Calculated properties

At the PBE+D3(BJ) level, Si2GeO6 [C222] (+2% (100) biaxial strain, out-of-plane dimension fixed) shows a computed band-gap energy of 4.3 eV.

At the DFT-PBE level, TiMoGe2Si2 [C2] (ε_biax = +2.4% in the (100) plane) shows an average DOS within approximately ±0.2 eV of the Fermi level of 0.439 states/eV per atom.

According to DFT-PBE, YLuO3 [R-3c] has a ΔHf of -3.5 eV per atom.

According to rVV10, W3MoSe8 [Imm2] (+3% uniaxial strain along [001], other dimensions held) has a ⟨dNN⟩ of 2.577 Å, a min. W–1NN distance of 2.577 Å and a d_max from W to its first coordination shell of 2.599 Å.

According to DFT (r2SCAN), beta-Zn2V2O7 [C2/m] (-3.6% uniaxial strain along [100], other dimensions held) has a direction-averaged hole mass mh (harmonic mean) of 2.558 m_e, a strain energy per atom of 8.153 meV per atom and a uniaxial normal stress (compression negative) of -6.333 GPa.

According to AM05, matlockite PbFCl (at 4 gigapascals) has an electron band mass of 0.40 m_e.

According to DFT-PBEsol, La2YLuO6 [P3m1] (ε_biax = -0.75% in the (0001) plane) (remark: doubtful) has a direction-averaged hole mass mh (harmonic mean) of 1.116 m_e.

According to PET-MAD-S 1.6 (machine-learned potential), SnSi2 [P6/mmm] (remark: doubtful: it relaxed to a cell whose proportions differ from the given one's by over 8%) has a volume of 20 Å³/atom.

According to DFT (r2SCAN), Na2H3CO4F [P2_1/m] (+2% (010) biaxial strain, out-of-plane dimension fixed) (remark: doubtful) has a direction-averaged hole mass mh (harmonic mean) of 6.504 m_e.

According to PET-MAD-S 1.6 (machine-learned potential), K2CaZnF6 [P4/mmm] has a bulk elastic modulus of 62 GPa.

According to SevenNet-l3i5 (machine-learned potential), Cs2BiPb3 [R-3m] has a volume of 40 Å³/atom.

According to DFT (LDA), Ga3P2N [Cmc21] has a computed band-gap energy of 1.5 eV.

According to DFT (r2SCAN), HgZnGa4S8 [C2] (at 1.5 gigapascals) has an electron band mass of 0.22 m_e.

At the PET-MAD-S 1.6+D3(BJ) (machine-learned potential) level, Y2Ti2O5S2 [I4/mmm] (at 12 GPa) shows a volume of 14 Å³/atom.

At the DFT (r2SCAN) level, Li3Mn6O13 [C2/m] shows a maximum atom-resolved spin moment of 3.130 μB.

At the SevenNet-0+D3(BJ) (machine-learned potential) level, Sc2AsPO8 [I-4m2] (+2% uniaxial strain along [100]) shows a strain energy per atom of 2.793 meV per atom and a uniaxial normal stress (compression negative) of 3.890 GPa.

At the PET-MAD-S 1.6 (machine-learned potential) level, La3Ti2AlO9 [P4/mmm] (-1% biaxial strain in the (100) plane) shows a volume of 12 Å³/atom.

At the DFT-PBE level, Mg3CuO4 [P2/m] shows an average DOS within approximately ±0.4 eV of the Fermi level of 0.244 states/eV per atom, a degree of spin polarisation around EF of -0.37 %, a G_VRH of 77.38 GPa, a modulus of elasticity (Hill average) of 198.8 GPa, a maximum atom-resolved spin moment of 0.204 μB and a ν (Hill average) of 0.284.

According to DFT-PBE, IrNiGeSi [Pm] (-0.75% biaxial strain in the (001) plane) has an average DOS within approximately ±0.2 eV of the Fermi level of 0.374 states/eV per atom, a strain energy per atom of 1.418 meV per atom and a mean biaxial stress (tension positive) of -2.146 GPa.

According to Tersoff (force field), GeSi3 [Pmc2_1] has a volume of 21 Å³/atom.

At the DFT (r2SCAN) level, NaLaHfSnO6 [I-4] (-0.8% strain applied along the [110] axis) shows a direction-averaged hole mass mh (harmonic mean) of 1.819 m_e, a strain energy per atom of 0.738 meV per atom and a uniaxial normal stress (compression negative) of -2.095 GPa.

At the DFT (r2SCAN) level, HgZnTe2 [P3m1] (remark: doubtful: it includes the strain energy of another functional's geometry) shows a ΔHf of -0.4 eV per atom.

According to DFT-PBEsol, Li2MnTa3O8 [R3m] has a volume of 11 Å³/atom.

Experimentally, BaMnSb2 (I4/mmm) has an ordered moment of 3.95 μB (for Mn, at 4 K, by neutron diffraction, on a single crystal). At the DFT-PBEsol level, BaMnSb2 [I4/mmm] shows a maximum atom-resolved spin moment of 3.615 μB.

At the MACE-MPA-0 (machine-learned potential) level, Ca4SnAs [I4mm] shows a softest optical mode frequency at q = 0 (negative if unstable) of 66.09 cm-1.

At the PW91 level, Fe4PtNi3 [I4/mmm] (constrained to the Fe4CoNi3 lattice) shows an average DOS within approximately ±0.2 eV of the Fermi level of 0.683 states/eV per atom, a degree of spin polarisation around EF of -8.49 % and a maximum atom-resolved spin moment of 2.497 μB.

According to DFT-PBE, PtCu2Al [Cmmm] has an average DOS within approximately ±0.2 eV of the Fermi level of 0.379 states/eV per atom and a mean Fermi velocity ⟨vF⟩ of 6.544 10⁵ m/s.

At the DFT-PBE level, BaSc2HfO6 [R32] (constrained to the BaSc2TiO6 lattice) shows a ⟨dNN⟩ of 2.061 Å and an average Hf-site bond length (3 nearest neighbors) of 1.982 Å.

According to GFN1-xTB (tight binding), W7Mo [P-4m2] (uniaxially strained by +2% along [110], zero transverse strain) has a strain energy per atom of 7.961 meV per atom and a uniaxial normal stress (compression negative) of 6.773 GPa.

At the DFT-PBEsol level, BaZnF4 (barium zinc fluoride) [R-3m] shows a ΔHf of -2.9 eV per atom.

At the DFT-PBE level, LiRhPtBi [F-43m] (at 6 gigapascals) shows a mean Fermi velocity ⟨vF⟩ of 2.965 10⁵ m/s.

According to DFT (r2SCAN), Hf3Zr2O10 [I4/mmm] has a ΔHf of -3.8 eV per atom.